We ran r2SCAN on Mg2ZrCrC2N2 (space group P63/mmc) (temperature: 300) (remark: without scattering by electrons or spins; metallic, and in good metals electrons carry most of the heat; the lattice part leaves out scattering by electrons, so may be too high) and found that its largest principal value of the r2SCAN BTE lattice thermal conductivity tensor at 300 K is 18.55 W/(m·K), its direction-averaged phonon thermal conductivity of the isotopically pure crystal at 300 K from the Boltzmann transport equation with r2SCAN is 15.82 W/(m·K), its BTE-calculated LTC along the a axis at 300 K using r2SCAN is 18.55 W/(m·K), its lattice contribution to the thermal conductivity along b at 300 K (Boltzmann transport, r2SCAN meta-GGA) is 18.55 W/(m·K) and its r2SCAN BTE lattice thermal conductivity along c at 300 K is 7.85 W/(m·K).
When K2SrTc2O5F2 (space group I4/mmm, #139) is calculated with r2SCAN, the modulus of elasticity in shear is 48 GPa and the elastic modulus is 124 GPa.
When Ba2Y2S5 (space group C2/m, #12) is calculated with r2SCAN, the V/N is 28 A^3/atom.
When a LiBe2H3(BH4)2(100) slab (space group I-4, #82) is calculated with r2SCAN, the γ_surf is 0.1 J/m².
We ran r²SCAN+rVV10 on La2Th3 (space group I4/mmm) and found that its V/N is 33 A^3/atom.
When Mg3NiU2Ru3SbO20 (space group Cmm2, #35) is calculated with HSE06, the theoretical min. direct gap is 1.12 eV.
When SrCo2GeO6 (space group R-3c, #167) is calculated with r²SCAN+U, the net magnetization is 0.0 μB per atom.
We ran PBEsol on Mo4Fe4GeSi3 (space group Pmn21, #31) and found that its B_0 is 258 GPa.
When a TiVTe2(21-30) slab (space group P63/mmc, #194) is calculated with r²SCAN+rVV10 (remark: perhaps lowered by a distortion), the γ_surf is 1.0 J/m².
We ran r²SCAN+rVV10 on BiMnO2F (space group Cc, #9) and found that its V/N is 14 A^3/atom.
When AlTa3N6 (space group Cm, #8) is calculated with r2SCAN, the mass per unit volume is 8.44 g/cm³, the energy relative to competing phases is 140 meV atom⁻¹ and the atomisation energy per atom is 6.82 eV/atom.
When TiTa4Se5S3 (space group P63mc, #186) (double counting: fixed, bands: pbesol, kelvin: 600) is calculated with PBEsol+DMFT at 600 K with a fixed double counting, paramagnetic, the DMFT spectral gap in the paramagnetic state is 0.0 eV, the effective mass enhancement from dynamical mean-field theory is 2.00, the coefficient of the T-linear electronic heat capacity per formula unit in DMFT is 19.4 mJ/(mol K²), the max. long-lived local moment m_z (DMFT, PM phase) is 0.75 μ_B and the maximum DMFT instantaneous local moment √⟨m_z²⟩ is 1.60 μ_B.
We ran r2SCAN on Mo4NH2 (space group Pbam, #55) and found that its modulus of elasticity in shear is 148 GPa and its elastic modulus is 379 GPa.
When Cu2HfO3 (space group P21/c, #14) is calculated with r2SCAN, the V/N is 13 A^3/atom.
When CoPdSe2 (space group P42/mmc, #131) (double counting: fixed, bands: r2scan, kelvin: 600) is calculated with r²SCAN+DMFT at 600 K with a fixed double counting, paramagnetic, the DMFT spectral gap in the paramagnetic state is 0.0 eV, the max. long-lived local moment m_z (DMFT, PM phase) is 1.05 μ_B and the maximum DMFT instantaneous local moment √⟨m_z²⟩ is 1.73 μ_B.
When Sc2Cr3S12 (space group P321, #150) is calculated with HSE06, the theoretical min. direct gap is 1.06 eV.
We ran HSE06 on B6C12N7 (space group R-3c) and found that its theoretical bandgap is 0.9 eV.
When a ZnSn2Sb2(215) slab (space group I41/amd, #141) is calculated with r²SCAN+rVV10, the E_vac − E_F is 4.6 eV.
When Y4Co3MnO14 (space group R-3m) is calculated with r²SCANh, the largest site-resolved magnetic moment is 2.60 μ_B, the net magnetization is 0.00 T and the energy by which FM order is favored over the best competing order is -4 meV per magnetic atom.
We ran r²SCAN+U on NiPd2O3 (space group C2/m) and found that its mass per unit volume is 7.63 g/cm³, its energy relative to competing phases is 125 meV atom⁻¹ and its DOS at the Fermi level is 0.29 per eV per atom.
We ran r2SCAN on ZrRuO4 (space group P21/c) and found that its largest site-resolved magnetic moment is 1.02 μ_B, its net magnetization is 0.00 T, its absolute spin polarisation at the Fermi level is 0.00 % and its energy by which FM order is favored over the best competing order is -37 meV per magnetic atom.
When Li4NbO5 (space group C2/c, #15) is calculated with r2SCAN (remark: the magnetic order is undecided), the largest site-resolved magnetic moment is 0.76 μ_B, the net magnetization is 0.13 T and the energy by which FM order is favored over the best competing order is 0.0 meV per magnetic atom.
When Ti4MoNi3 (space group Im-3m, #229) is calculated with r2SCAN, the V/N is 14 A^3/atom.
We ran r²SCAN+U on Cu2Ni5O8 (space group I4/m) and found that its mass per unit volume is 6.28 g/cm³ and its energy relative to competing phases is 27 meV atom⁻¹.
We ran r²SCAN+U on MnFeV2O6 (space group P1) and found that its B_0 is 166 GPa.
We ran r²SCAN+rVV10 on CuSn(OH)6 (space group P-1, #2) and found that its formation energy is -1.2 eV/atom.
When Al2ZrN3 (space group R3m, #160) is calculated with r2SCAN, the V/N is 11 A^3/atom.
We ran r²SCAN+rVV10 on GaSnTaS5 (space group P1, #1) and found that its formation energy is -0.8 eV/atom.
When Co5SiP2 (space group Amm2, #38) is calculated with r²SCAN+rVV10, the V/N is 12 A^3/atom.
When IrO2 (P42/mnm) is measured, the volume is 10.68 Å³/atom (diffraction). We ran r2SCAN on iridium oxide (IrO2) (space group P-3m1, #164) and found that its V/N is 12 A^3/atom.
When ZrNb2O5 (space group P-1, #2) (no spin) is calculated with r2SCAN, the V/N is 13 A^3/atom.
When CuPdO2 (space group Pmna, #53) is calculated with r²SCAN+U+rVV10, the B_0 is 179 GPa.